Calculated properties

Within a hybrid's calculation of manganese's light (HSE06 ΔSCF on r²SCAN+U's structure, scaled to measurement), hafnium(IV) selenite (space group P21/c) (ion: Mn4+) is found to have an E(²E) of Mn⁴⁺ of 1.83 eV. NbLuBa2O6 (space group I4/m) (ion: Mn4+) was studied in a hybrid's calculation of manganese's light (HSE06 ΔSCF on r²SCAN+U's structure, scaled to measurement), where its E(²E) of Mn⁴⁺ equals 1.84 eV.